{"compound": "HgZnSe2", "space_group": "P3m1", "method": "vdW-DF-cx", "average volume per atom [Å3/atom]": 26.8}
{"compound": "CGeLi4O6", "space_group": "C2, monoclinic", "system": "8 GPa", "method": "SevenNet-l3i5 (machine-learned potential)", "average volume per atom [Å3/atom]": 9.2}
{"compound": "CuGeP2", "space_group": "I-42d, tetragonal", "method": "PET-OMat-S (machine-learned potential)", "average volume per atom [Å3/atom]": 19.1}
{"compound": "Mn3Sn", "space_group": "I4/mmm, tetragonal", "measured": "Mn3Sn (P63/mmc): volume = 15.77 Å³/atom (diffraction)", "method": "SevenNet-l3i5 (machine-learned potential)", "remark": "doubtful: it relaxed to a cell whose proportions differ from the given one's by over 8%", "average volume per atom [Å3/atom]": 15.6}